Calculated properties

Task: estimate the r2SCAN+rVV10 result for Cr<sub>4</sub>Sb<sub>2</sub>P<sub>3</sub> (Pmn2<sub>1</sub>, no. 31) (remark: the magnetic order is undecided).
Answer: magnetic moment 0.33 μB/atom

Task: estimate the r²SCAN result for Mn2IrSi (I-4m2).
Answer: formation energy -0.47 eV/atom

Task: estimate the r²SCAN result for SnTa2O6 (C2/c).
Answer: volume 13.0 Å³/atom
Measurements on SnTa2O6 (Cc) find a volume of 12.85 Å³/atom (diffraction).

Q: What does r²SCAN give for SrCrCoPdP<sub>3</sub> (Pnma, no. 62)?
A: The magnetic moment is 0.00 μB/atom.

Task: estimate the r²SCAN result for Nb7C2 (Cmc21).
Answer: density 8.00 g/cm³, energy above competing phases 63 meV/atom, cohesive energy 7.03 eV/atom and states at Fermi level 0.60 per eV per atom

Task: estimate the r2SCAN+rVV10 result for Zr<sub>2</sub>PtSb<sub>4</sub> (Pbam, no. 55).
Answer: density 8.26 g/cm³, energy above competing phases 308 meV/atom, cohesive energy 4.63 eV/atom and states at Fermi level 0.53 per eV per atom

Q: What does r²SCAN give for MnRhIr (P4/mmm, no. 123)?
A: The largest atomic moment is 3.61 μB, the magnetisation is 0.00 T, the size of the spin polarisation at Fermi level is 0.00 % and the lead of parallel spins over the best other order is -244 meV per magnetic atom.

Task: estimate the r²SCAN result for BiRuTcO6 (P312).
Answer: shear modulus 57 GPa and Young's modulus 152 GPa